Calculated properties

| compound | symmetry | expt. | method | formation energy [eV atom⁻¹] |
|---|---|---|---|---|
| rhombohedral NaCuZnF6 | R-3, rhombohedral | - | DFT (r2SCAN) | -2.3 |
| NbOI2 | C2 | - | DFT-PBE | -1.3 |
| orthorhombic YFe4B8 | Fmmm, orthorhombic | - | DFT (r2SCAN) | 0.0 |
| Rb2CdI4 | P21/m | - | r2SCAN+rVV10 | -1.3 |
| tetragonal Sr2MgMn2P2O2 | I4/mmm, tetragonal | - | r2SCANh | -1.9 |
| orthorhombic thallium uranate | Pbam, orthorhombic | - | DFT (r2SCAN) | -2.2 |
| orthorhombic PtSnS | Pmn21, orthorhombic | - | DFT-PBE | -0.6 |
| monoclinic LiNiSi2O6 | C2/c, monoclinic | - | r2SCAN+U | -2.4 |
| orthorhombic BaSrMn2As4 | Pmn21, orthorhombic | - | DFT (r2SCAN) | -1.0 |
| cubic Rh3IrAl4 | Im-3m, cubic | - | DFT (r2SCAN) | -1.1 |
| TaWCN | Pmm2 | - | DFT (r2SCAN) | -0.7 |
| rhombohedral thallium(I) hydroxide | R-3m, rhombohedral | TlOH (phase not stated): formation enthalpy -57.44 kcal/mol (298 K) | rev-vdW-DF2 | -0.8 |
| L21 LaAu2In | - | - | DFT-PBE | -0.7 |
| orthorhombic K2FeP2 | Ibam, orthorhombic | - | DFT (r2SCAN) | -0.4 |
| Cs4Cu2O3 | Cc | - | DFT (r2SCAN) | -1.1 |
| orthorhombic Cs2CuP | Cmcm, orthorhombic | - | DFT (r2SCAN) | -0.4 |
| famatinite-type Cu3AsSe4 | - | formation enthalpy -150 kJ/mol (at 298 K, by electromotive force measurements) | r2SCAN+rVV10 | -0.2 |
| orthorhombic MnAs8Te | Cmc21, orthorhombic | - | DFT (r2SCAN) | -0.1 |
| tetragonal RhCd2 | P4/mmm, tetragonal | - | DFT (r2SCAN) | -0.2 |
| orthorhombic Ba2BiAs2 | Fmmm, orthorhombic | - | DFT-PBE | -0.8 |
| rhombohedral potassium magnesium vanadate | R-3, rhombohedral | - | DFT (r2SCAN) | -2.7 |
| LaScSi | I4/mmm | - | DFT (r2SCAN) | -0.7 |
| monoclinic Bi2IBr | C2/m, monoclinic | - | r2SCAN+D4 | -0.4 |
| monoclinic Na2WTcO6 | P21/c, monoclinic | - | r2SCAN+rVV10 | -2.1 |
| trigonal GdB9 | P-3m1, trigonal | - | DFT (r2SCAN) | -0.3 |
| tetragonal CaAu2O4 | I41/a, tetragonal | - | DFT-PBE | -1.1 |
| tetragonal Ni2TeI | P4mm, tetragonal | - | DFT (r2SCAN) | -0.1 |
| cubic Cs2NaRhI6 | Fm-3m, cubic | - | r2SCAN+rVV10 | -1.1 |
| EuMg2As2 | P-3m1 | - | DFT (r2SCAN) | -1.2 |
| Mn2ZnAl2P4 | P3m1 | - | r2SCAN+rVV10 | -0.5 |
| Ba2ClF3 | P4/nmm | - | DFT-PBEsol | -3.6 |
| Sc6Ta3N7 | R-3m | - | DFT (r2SCAN) | -1.8 |